Calculations on Be3N2 (beryllium nitride) [Ia-3] with DFT (r2SCAN) yield a net magnetic moment μ of 0.0 μB/atom. With DFT (r2SCAN), we obtain for the hafnium mercury carbide Hf4Hg4C3 [R-3m] an average surface energy of the equilibrium crystal shape of 0.87 J/m^2, a dominant facet family's share of the equilibrium crystal shape (ECS) area of 53 %, a degree of flatness of the equilibrium particle shape of 2.55, an equilibrium crystal shape (ECS) elongation of 1 and an energy of formation of a 5 nm nanocrystal of -0.507 eV/atom. Calculations on Li2CaGeO4 (lithium calcium germanate) [I-42m] with hybrid DFT (HSE06) yield a theoretical smallest valence-to-conduction band separation at the same k-point of 6.23 eV. Calculations on the lithium gadolinium antimonide Li3GdSb2 [P-3m1] with DFT (r2SCAN) yield an E_f of -1.0 eV/atom. Calculations on beta-silylpotassium with DFT (r2SCAN) yield a V/N of 16 Å³/atom. In experiments on it, the volume is 16.26 Å³/atom (diffraction). Calculations on fourfold vacancy beside Sn and Ta in HfO2 at Δμ(O) = −1 eV with VASP (PBEsol, Makov-Payne) yield an energy depth of the first captured electron of 2.21 eV, an optical trap depth of the first electron of 3.58 eV and a U parameter of the defect centre of -0.535 eV. With DFT (r2SCAN), we obtain for the rubidium lanthanum oxide RbLaO2 [P63/mmc] an EST (hole) of 0.46 eV and a hole polaron level above the VBM of 1.29 eV. With hybrid DFT (HSE06), we obtain for the barium yttrium nickel oxide BaY2NiO5 [P4/mbm] a theoretical bandgap energy of 4.4 eV. Experimentally, BaY2NiO5 (Immm) has a band gap of 2.3 eV (photoemission and inverse photoemission).